hexagonal TlGaY (P-62m, #189) / DFT-PBEsol / volume: 22.9 Å³ per atom
Mg2TiSnO6 (R3) / rigid-ion Morse (force field) / volume: 11.0 Å³ per atom
Fe7Co5Ni2 (P2/m), +2% uniaxial strain along [001] / DFT-PBEsol / volume: 11.0 Å³ per atom
alpha-GaPO4 (P3121), +1.2% biaxial strain in the (0001) plane / SevenNet-0 (machine-learned potential) / volume: 13.9 Å³ per atom; vs lab value: unstrained GaPO4 (P3121): volume 12.60 Å³/atom (173 K, diffraction)